Computed values

* DyHf4Hg5 [Cmmm]: DFT (r2SCAN) mean atomic volume 22 A^3/atom
* TiGeF6 [Cc], (11-1) surface: DFT (r2SCAN) γ_surf 0.2 J/m2
* Na2BiTi2TaO3F12 [Cc, No. 9]: HSEsol calculated E_g 5.3 eV
* RaPo [Fm-3m, No. 225]: r2SCAN+rVV10 calculated E_g 2.0 eV
* SnWMo2O8 [Cm, No. 8], temperature: 300, carriers: electrons, doping: 19: r2SCAN's bands with HSE06's correction to the gap (with spin-orbit coupling) calculated SOC-corrected band gap 2.24 eV
* Co2FeSi [Fm-3m]: DFT (r2SCAN) E_f -0.4 eV per atom [lab value: formation enthalpy -154 kJ/mol (powder, 298 K, high-temperature direct synthesis calorimetry)]
* Ru2HfSi [Fm-3m, No. 225], temperature: 900, bands: hse06, carriers: electrons, doping: 19: AMSET without the carriers' screening of phonons (r2SCAN's bands fitted to HSE06's, with spin-orbit coupling) n-type Seebeck coefficient S (10¹⁹ cm⁻³, 900 K, AMSET) -469 μV/K, AMSET-calculated power factor (PF) at 900 K, maximised over electron concentration 68.4 μW/(cm K²), AMSET-calculated best-axis power factor (PF) at 900 K, maximized over electron concentration 68.4 μW/(cm K²), AMSET peak σS² along the most favourable axis divided by σS² along the least favourable axis at equal n-type doping and 900 K 1.0, peak n-type ZT at 900 K with an assumed lattice thermal conductivity 2.73
* LaZn10Al [I41/amd], (411) surface: DFT (r2SCAN) γ_surf 1.1 J/m2
* RbMoBr4 [P21/c, No. 14]: DFT (r2SCAN) maximum local magnetic moment 2.14 μ_B, μ_0M_s 0.00 T, lowest energy among non-FM spin configurations, referenced to FM -5 meV per magnetic atom
* ordered W0.5Mo0.5O3 [R-3, No. 148]: r2SCAN+U magnetization M 0.0 μ_B/atom
* Na2SnGeI3Br3 [R3], no spin: r2SCAN+rVV10 mean atomic volume 34 A^3/atom
* Ag3Sn2Ge3P6 [I-43m, No. 217], temperature: 300, bands: hse06, doping: 18: Boltzmann transport at a constant relaxation time (r2SCAN's bands fitted to HSE06's, with spin-orbit coupling) thermoelectric power from the band structure alone at an electron density of 10¹⁸ cm⁻³ and 300 K -452 μV/K, n-type conductivity effective mass (10¹⁸ cm⁻³, 300 K) 0.24 m_0, N_v*K* (n-type, n = 10¹⁸ cm⁻³, T = 300 K) 5.2, peak thermoelectric power factor (PF) for electrons at room temperature with a constant relaxation time of 10 fs 10.4 μW/(cm K²), doping-optimised n-type power factor along the most favourable axis at room temperature for a 10 fs scattering time 10.4 μW/(cm K²), best-to-worst-axis S²σ ratio at room temperature, at the electron concentration that maximises the best-axis S²σ 1.0
* alpha-SnSe [Pnma, No. 62], temperature: 600, bands: hse06, carriers: electrons, doping: 19: AMSET without the carriers' screening of phonons (r2SCAN's bands fitted to HSE06's, with spin-orbit coupling) n-type Seebeck coefficient S (10¹⁹ cm⁻³, 600 K, AMSET) -209 μV/K, AMSET-calculated power factor (PF) at 600 K, maximised over electron concentration 12.9 μW/(cm K²), AMSET-calculated best-axis power factor (PF) at 600 K, maximized over electron concentration 16.0 μW/(cm K²), AMSET peak σS² along the most favourable axis divided by σS² along the least favourable axis at equal n-type doping and 600 K 1.8, peak n-type ZT at 600 K with an assumed lattice thermal conductivity 0.51
* Ti2O3 [Immm, No. 71]: DFT (r2SCAN) crystallographic density D_x 4.54 g/cm^3, formation energy ΔE_cp relative to the most competing phases -17 meV per atom, cohesive energy per atom 6.74 eV per atom, total density of states (TDOS) at E_F 0.50 per eV per atom [lab value: Ti2O3 (R-3c): cohesive energy 6.7 eV per atom (heat of atomization of crystalline solid); Ti2O3 (trigonal, R-3c): density 4.6 g/cm³]
* MgGa2Si2As4 [C2/m, No. 12], temperature: 300, mass of: Ga, mass: 27.0: Boltzmann equation in r2SCAN+rVV10, with Ga's mass set to 27 wave-like tunneling fraction of the lattice thermal conductivity at room temperature from the Boltzmann transport equation in r2SCAN with the mass of one element altered 2.25 %, Γ_4ph/Γ_total of heat-carrying phonons at room temperature (r2SCAN, BTE, mass of one element changed) 10.8 %, κ-weighted median phonon MFP at room temperature with mass substitution on one element (Boltzmann transport, r2SCAN meta-GGA) 34.6 nm, κ_L along a at room temperature (BTE, r2SCAN, one element's mass modified) 3.48 W m-1 K-1, b-axis lattice thermal conductivity at room temperature (BTE, r2SCAN) with the atomic mass of one element changed 8.39 W m-1 K-1, lattice thermal conductivity along the c axis at room temperature (BTE, r2SCAN, one element's mass modified) 8.10 W m-1 K-1
* AcZn2 [Imma, No. 74]: DFT (r2SCAN) crystallographic density D_x 8.15 g/cm^3, formation energy ΔE_cp relative to the most competing phases -24 meV per atom, cohesive energy per atom 2.48 eV per atom, total density of states (TDOS) at E_F 0.89 per eV per atom